Computed values

When Cu3Au-type Pt3Sc is calculated with PBEsol, the volume per atom is 15.4 A^3/atom. In experiments on it, the volume is 15.45 Å³/atom (diffraction).
We ran PET-MAD-S 1.6+D3(BJ) (machine-learned potential) on rhombohedral aluminum fluoride (pressurized to 10 GPa) and found that its volume per atom is 9.0 A^3/atom. When AlF3 (R-3c) at ambient pressure is measured, the volume is 10.92 Å³/atom (diffraction).
When breithauptite (nickel antimonide) in P6_3/mmc is calculated with PBEsol, the volume per atom is 16.8 A^3/atom. Experiment gives NiSb (P63/mmc) a volume of 17.28 Å³/atom (diffraction).
When C2HfSi in P-4m2 (-0.75% isotropic strain within the (001) plane) is calculated with PW91, the volume per atom is 13.1 A^3/atom.
We ran PBEsol on B2 LuAu in Pm-3m (+3% biaxial strain in the (001) plane) and found that its phonon-limited basal-plane resistivity at 300 K is 20.13 micro-ohm cm, its phonon resistivity ρph parallel to c at T = 300 K is 21.55 micro-ohm cm, its EPC constant λ is 0.494 and its 300 K electron mean free path is 5.858 nm.
We ran PBE on CuGaTi2 in I4/mmm and found that its theoretical band-gap energy is 0.00 eV.
We ran PBEsol+D3(BJ) on B2PSb in P-4m2 (remark: doubtful: it includes the strain energy of another functional's geometry) and found that its energy relative to the composition-weighted average of BP and BSb in their F-43m forms is 123.3 meV per atom.
We ran PBEsol on Al3IrNiRh in P4mm and found that its elastic stiffness constant C33 is 248.8 GPa, its elastic stiffness constant C44 is 128.3 GPa, its direction-averaged ωp is 4.798 eV, its basal-plane Drude plasma energy ħω_p is 4.933 eV, its direction-averaged ρλ is 12.55 10⁻¹⁶ Ω m² and its bulk resistivity × MFP, basal plane is 13.71 10⁻¹⁶ Ω m².
We ran PBE on AlRhRuW in P4mm (remark: doubtful: it includes the strain energy of another functional's geometry) and found that its heat of formation is -0.45 eV atom⁻¹.
We ran PBE on ordered Hf0.5Ti0.5N in P-6m2 and found that its theoretical band-gap energy is 0.00 eV.
We ran PBE on Ni3PdIn2 in P-6m2 (remark: doubtful: it includes the strain energy of another functional's geometry) and found that its heat of formation is -0.04 eV atom⁻¹.
When NaCl-type hafnium carbide is calculated with PBEsol, the VRH Poisson's ratio is 0.200, the longitudinal sound velocity vl (polycrystalline) is 6.278 km/s, the vt (polycrystal) is 3.844 km/s and the Debye temperature (elastic) is 548.6 K. Measurements on HfC (Fm-3m) find a Poisson's ratio of 0.18 (298 K) and a Debye temperature of 552 K (NaCl type, from elastic constants).